Computed values

[DFT (PBEsol)] Co2 Ni1 Ru1 Si8 (space group Pmmm, No. 47): lattice constant a = 3.757 Å, b-axis lattice constant = 5.533 Å, lattice constant c = 7.591 Å, mass per unit volume = 5.286 g cm⁻³, mean nearest-neighbour distance = 2.315 Å
[DFT (PBEsol)] Ta2S5 (space group Pbam): CBM effective mass = 0.40 m₀
[DFT (PBEsol)] In2GaAlSe6 (space group P-6m2): lattice constant a = 4.171 Å, lattice constant c = 16.12 Å, mass per unit volume = 5.470 g cm⁻³, mean nearest-neighbour distance = 2.565 Å, shortest bond length from In to its first coordination sphere = 2.791 Å, first-shell In bond distance (max.) = 2.801 Å
[DFT-LDA] As1 Ca1 O6 V1 (space group Cm, No. 8), +1% biaxial strain in the (001) plane, other dimensions held (remark: doubtful): CBM effective mass = 4.43 m₀
[DFT (PBEsol)] ordered Hg₀.₂Zn₀.₈Te (space group I4̄m2, No. 119): cell volume per atom = 29.0 Å³ per atom
[PBE+D3(BJ)] CdI2-type HfSe₂: frequency of the lowest Γ-point optical mode (negative values denote imaginary frequencies) = 94.56 1/cm, mean electronic dielectric constant ε_∞ = 12.82, n_∞ (orientational average) = 3.581; vs measured: electronic permittivity = 7.25 (in the basal plane, FTIR micro-reflectance), refractive index = 2.84 (at 589 nm, only one index listed)
[PBE+U] Ba4 Cr1 Na1 O6 (space group Cmcm, No. 63): magnetic moment per atom = 0.25 μB/atom
[r2SCAN meta-GGA] C1 K2 S1 Sn2 (space group P3m1, No. 156), +6.75% shear strain between [1-100] and [0001]: theoretical band gap = 0.00 eV